Simulation summary

Y3In (P4/mmm)
functional: DFT-LDA
volume: 27 Å³/atom

ordered Al0.75Ga0.25Te (Pm-3m)
functional: PET-MAD-S 1.6 (machine-learned potential)
Voigt–Reuss–Hill shear modulus: 35.98 GPa
E_VRH: 90.02 GPa
highest zone-center phonon frequency of the computed cell: 177.3 cm-1
mixing energy relative to GaTe and AlTe in the Fm-3m structure: -6.035 meV per atom
Poisson's ratio (Voigt–Reuss–Hill average): 0.251
polycrystalline longitudinal elastic wave velocity v_l: 4.409 km/s

KAlS2 (R-3m)
functional: DFT (PBEsol)
long-wavelength refractive index n_∞ averaged over polarisation directions: 2.264
extraordinary minus ordinary refractive index: -0.205

rutile SnO2 (P42/mnm), +2.4% uniaxial strain along [001]
functional: DFT-LDA
calculated min. direct gap: 0.978 eV
lab value: unstrained SnO2 (P42/mnm): band gap 3.6 eV (300 K, optical)

molybdenum mononitride (MoN) (R3m)
functional: DFT (r2SCAN)
phonon resistivity ρ_ph perpendicular to c at T = 300 K: 16.39 micro-ohm cm
300 K lattice-scattering resistivity along c: 132.4 micro-ohm cm
electron-phonon coupling constant λ: 0.888
electron MFP at 300 K: 3.482 nm

ordered ZnS0.6Te0.4 (I-4m2)
functional: DFT (PBEsol)
remark: without LO-TO splitting
highest optical phonon frequency at Γ: 300 cm-1

mercury(II) cyanamide (HgCN2) (P21/c), -2.4% uniaxial strain parallel to [001]
functional: rVV10
remark: without LO-TO splitting
highest optical phonon frequency at Γ: 2029 cm-1

Tl2MgSiS4 (I-42m)
functional: hybrid DFT (HSE06)
calculated VBM–CBM gap: 1.5 eV

Sc2Hf2O7 (Fd-3m)
functional: r2SCAN+D3(BJ)
remark: doubtful
hole conductivity effective mass (directional harmonic mean): 0.795 m₀

PtSnSeS2 (C2/m), -2.25% biaxial strain in the (010) plane
functional: EV93
calculated VBM–CBM gap: 1.4 eV

TiWC (P31m)
functional: optPBE-vdW
ΔE_f: -0.5 eV per atom

Hf2ZrTi3N6 (C2/m), +0.8% uniaxial strain along [100]
functional: DFT (PBEsol)
softest optical mode frequency at q = 0 (negative if unstable): 96.47 cm-1